Task: estimate the HSE result for scheelite-type barium molybdate (I41/a, tetragonal) (+3% biaxial (001) strain at constant perpendicular cell length).
Answer: computed smallest direct gap 5.683 eV, energy relative to the unstrained cell 11.10 meV/atom and mean in-plane stress, positive in tension 3.523 GPa
Experiment gives unstrained BaMoO4 (I41/a) a band gap of 4.43 eV (Urbach fit of absorption edge).